Simulation summary

Within r2SCAN, YAuAg (I4mm) is found to have a formation energy of -0.67 eV per atom.

Within PET-OMat-S (machine-learned potential), Sr2CuPd3P4 (P-4m2) (ε_biax = +1.5% in the (001) plane) is found to have an energy relative to the unstrained cell of 3.082 meV/atom and a mean in-plane stress, positive in tension of 1.748 GPa.

Within PBEsol, Nb5Ni (P4/mmm) is found to have a volume of 16.3 Å³ per atom. As measured, Nb5Ni (Fd-3m) has a volume of 16.44 Å³/atom (diffraction).

Within GAM, Pb4As2O (I4mm) (remark: without LO-TO splitting) is found to have a highest zone-center phonon frequency of 291 cm⁻¹.